| formula | symmetry | system | functional | atomic volume [Å³/atom] | experimental value |
|---|---|---|---|---|---|
| ordered Ga0.25Al0.75N | C2/m, #12 | -2% biaxial strain in the (001) plane | DFT-r2SCAN | 8.3 | - |
| AuBeAs | P63mc | - | AM05 | 16.8 | - |
| As1 La2 Te1 | P4/mmm, #123 | - | PET-OMAD-S (machine-learned potential) | 30.8 | - |
| post-perovskite MgGeO3 | Cmcm | - | CHGNet 0.3.0 (machine-learned potential) | 9.5 | MgGeO3 (C2/c): volume 10.88 Å³/atom (293 K, diffraction) |
| Al3 As1 In4 P6 | R3m, #160 | - | DFT-r2SCAN | 23.8 | - |
| O10 Ta1 V3 | P1, #1 | - | PET-OMat-S+D3(BJ) (machine-learned potential) | 10.9 | - |
| Ag2 Ga1 Pd2 | Fmmm, #69 | - | PET-OMAD-S (machine-learned potential) | 15.2 | - |
| SrSnO3 | C2/m | - | SevenNet-l3i5+D3(BJ) (machine-learned potential) | 15.2 | SrSnO3 (Pnma): volume 13.13 Å³/atom (diffraction) |
| Ba1 Ge3 Pt1 | Fmm2, #42 | - | MACE-MPA-0 (machine-learned potential) | 22.2 | Ba1 Ge3 Pt1 (I4mm): volume 21.31 Å³/atom (293 K, diffraction) |
| Ga1 Ge1 V4 | P4/mmm, #123 | +2% biaxial strain in the (001) plane | DFT-PBEsol | 13.7 | - |
| zinc-blende GaN | F-43m, #216 | - | WC | 11.4 | GaN (P63mc): volume 11.52 Å³/atom (diffraction) |
| Al1 B2 Ga2 Sb5 | Cm, #8 | - | r2SCAN+D3(BJ) | 23.9 | - |
| Ba2NiCd | R3m | - | vdW-DF3-opt2 | 37.3 | - |
| Al1 F6 Y1 | Fm-3m, #225 | +1.5% biaxial strain in the (001) plane | PET-OMat-S (machine-learned potential) | 16.5 | - |
| Ca1 Si3 Zn1 | I4mm, #107 | - | DFT-HSE06 | 18.5 | - |
| Cu1 O3 Sr2 | Immm, #71 | - | DFT-r2SCAN | 14.5 | volume 14.54 Å³/atom (diffraction) |
| ordered CdSn0.5Si0.5Bi2 | I-42m, #121 | - | DFT-HSE06 | 35.8 | - |
| In1 Li2 Ru1 | F-43m, #216 | - | SevenNet-l3i5 (machine-learned potential) | 15.7 | - |
| TaNb5 | Cmmm | - | MACE-MPA-0 (machine-learned potential) | 18.3 | - |
| Al1 Mg6 Zn1 | Amm2, #38 | - | DFT-HSE06 | 20.7 | - |
| Co1 Ga5 Hf1 | P4/mmm, #123 | - | DFT-PBEsol | 15.5 | - |
| ordered Cd0.75Zn0.25S0.75Te0.25 | P3m1, #156 | +1.5% biaxial strain in the (0001) plane | DFT (LDA) | 25.4 | - |
| hexagonal FeGe | - | +1.5% biaxial strain in the (10-10) plane | DFT-PBEsol | 14.0 | unstrained FeGe (P213): volume 12.89 Å³/atom (diffraction) |
| ordered InAs0.2Sb0.8 | Imm2, #44 | - | PET-OMAD-S+D3(BJ) (machine-learned potential) | 32.1 | - |